{"formula": "BiHg3SeS3Br", "sg": "#186", "xc": "r²SCAN, of the electrons alone, at long wavelengths", "refractive index": 2.767, "optical birefringence": 0.338}
{"formula": "Mg2(BO3)(OH)", "sg": "#4", "xc": "r²SCAN, of the electrons alone, at long wavelengths", "refractive index": 1.506, "optical birefringence": 0.083}
{"formula": "silver mercury zinc chloride Ag2HgZnCl4", "sg": "#121", "xc": "r²SCAN, of the electrons alone, at long wavelengths", "refractive index": 1.912, "optical birefringence": 0.109}
{"formula": "Li4IrO4", "sg": "I4/m", "xc": "HSE06, on the structure from r²SCAN, of the electrons alone, at long wavelengths", "refractive index": 1.928, "optical birefringence": 0.250}
{"formula": "Ge2SeS", "sg": "#26", "xc": "r²SCAN, of the electrons alone, at long wavelengths", "refractive index": 3.440, "optical birefringence": 0.124}
{"formula": "PbGe2O6", "sg": "#162", "xc": "r²SCAN, of the electrons alone, at long wavelengths", "refractive index": 2.365, "optical birefringence": 0.108}
{"formula": "tetragonal TlInSe2", "sg": "I4/mcm", "xc": "r²SCAN, of the electrons alone, at long wavelengths", "refractive index": 2.903, "optical birefringence": 0.151, "experiment": "refractive index 2.99 (at 1150 nm, in the basal plane, Sellmeier fit to earlier ellipsometry data)"}
{"formula": "Na4InO2F3", "sg": "#166", "xc": "r²SCAN, of the electrons alone, at long wavelengths", "refractive index": 1.574, "optical birefringence": 0.152}
{"formula": "B2O3", "sg": "Cc", "xc": "r²SCAN, of the electrons alone, at long wavelengths", "refractive index": 1.412, "optical birefringence": 0.148, "experiment": "B2O3 (amorphous): refractive index 1.4597 (at 589 nm, 298 K, glass annealed 14 h at 498.6 K); B2O3 (hexagonal, P3121): size of the birefringence 0.033"}
{"formula": "GeVO4", "sg": "#65", "xc": "HSE06, on the structure from r²SCAN+U, of the electrons alone, at long wavelengths", "refractive index": 2.336, "optical birefringence": 0.280}
{"formula": "Mg4(BH4)(BO3)2F", "sg": "#3", "xc": "r²SCAN, of the electrons alone, at long wavelengths", "refractive index": 1.443, "optical birefringence": 0.041}
{"formula": "zinc gallium sulfide", "sg": "#227", "xc": "r²SCAN, of the electrons alone, at long wavelengths", "refractive index": 2.640, "optical birefringence": 0.000}